First-principles data

At the r2SCAN level, Sc2RhCoGa4 [Amm2] shows a volume per atom of 15.9 Å³ per atom.
At the HSE06 level, InAl5P2As4 [P3m1] (-0.5% biaxial strain in the (0001) plane) shows a volume per atom of 22.7 Å³ per atom.
At the r2SCAN level, MgLaCo2Sb2 [P-3m1] shows a volume per atom of 19.9 Å³ per atom.
At the optB88-vdW level, InBi2 [P6/mmm] (+0.8% uniaxial strain along [1-100]) shows a volume per atom of 33.4 Å³ per atom.
At the PBEsol level, beta-CsPbBr3 (+1.2% biaxial strain in the (001) plane) shows a volume per atom of 39.9 Å³ per atom. Measurements on unstrained CsPbBr3 (Pnma) find a volume of 39.83 Å³/atom (diffraction).
At the PET-OMat-S (machine-learned potential) level, Sr3TiFe2O9 [P4/mmm] (-1.6% uniaxial strain along [110]) shows a volume per atom of 11.9 Å³ per atom.
At the MACE-MPA-0 (machine-learned potential) level, Mg3IrO6 [R-3] (+2% biaxial strain in the (0001) plane) shows a volume per atom of 11.5 Å³ per atom.
At the PBEsol level, PbTe2 [I4/mcm] shows a volume per atom of 32.1 Å³ per atom.
At the PBEsol level, CoPtAl6 [P-6m2] shows a volume per atom of 14.8 Å³ per atom.
At the r2SCAN level, MoCu [Pmma] shows a volume per atom of 13.6 Å³ per atom.
At the PBEsol level, C2Si3 [Imma] shows a volume per atom of 12.1 Å³ per atom.
According to SevenNet-0+D3(BJ) (machine-learned potential), SeOCl2 [Pca21] has a volume per atom of 22.1 Å³ per atom.